Calculated properties

formula	symmetry	system	lab value	method	remark	result
PdTe	R3m	-	PdTe (P63/mmc): volume 21.17 Å³/atom (diffraction)	r²SCAN+SOC	-	atomic volume 23 Å^3/atom
KNaZnS2	C2/c	-	-	optPBE-vdW	-	effective mass of electrons 0.28 m₀
MgAl2Se4	I-42m	-	-	TM	-	computed VBM–CBM gap 2.4 eV
Na$_{2}$AcScSe$_{4}$	P2/m	-	-	DD-RSH-CAM	-	computed lowest direct band-gap energy E$_{dir}$ 3.066 eV
FeSi-type PdGa	-	-	-	r²SCAN+rVV10	-	density of states N(E) averaged over approximately E$_{F}$ ± 0.2 eV 0.257 states/eV per atom
TaMnIrNi	Pmmm	on the lattice of VMnIrNi	-	DFT (r2SCAN)	-	mean nearest-neighbor separation 2.590 Å; Ta-site bond length averaged over the 12 nearest neighbours 2.625 Å
MgHgZn$_{2}$Se$_{4}$	I$\bar{4}$2m	-	-	AM05	-	computed VBM–CBM gap 1.0 eV
LaCu$_{4}$In$_{2}$	I4/mmm	-	-	r²SCAN+SOC	-	atomic volume 18 Å^3/atom
YSc2GaN4	Pmm2	on the lattice of YIn2GaN4	-	mTASK	-	computed VBM–CBM gap 3.8 eV
BaZnAsH	P4/nmm	-	-	DFT (r2SCAN)	-	heat of formation -0.8 eV/atom
TaAgPtZn	I$\bar{4}$m2	-	-	PET-OMat-S (machine-learned potential)	without LO-TO splitting	ω$_{max}$(Γ) 163 1/cm
SnSiO$_{4}$	Cmmm	+2% biaxial strain in the (010) plane	-	hybrid DFT (HSE06)	-	computed VBM–CBM gap 3.6 eV
WSi2	Fddd	-	-	hybrid DFT (HSE06)	-	density of states N(E) averaged over approximately E$_{F}$ ± 0.4 eV 0.189 states/eV per atom; frequency of the highest optical mode at Γ in the computed cell 449.1 1/cm
La$_{2}$NiGaC	P4/mmm	-	-	hybrid DFT (HSE06)	-	second-order elastic constant C$_{44}$ 34.48 GPa; Poisson's ratio ν$_{H}$ in the Hill approximation 0.308; polycrystalline longitudinal sound velocity 4.552 km s⁻¹; v$_{t}$ (polycrystal) 2.396 km s⁻¹; θ$_{D}$ from the mean sound velocity 287.7 K
Ruddlesden-Popper Ba$_{2}$SnO$_{4}$	I4/mmm	+4.5% uniaxial strain along [100], other dimensions held	-	DFT (r2SCAN)	-	mean nearest-neighbor separation 2.254 Å; shortest bond length from Sn to its first coordination sphere 2.064 Å; longest Sn–X distance (X = first-shell neighbor) 2.174 Å
Pb$_{2}$Ge$_{2}$STe$_{3}$	R3m	+3.6% biaxial strain in the (0001) plane	-	PET-OMat-S (machine-learned potential)	-	atomic volume 31 Å^3/atom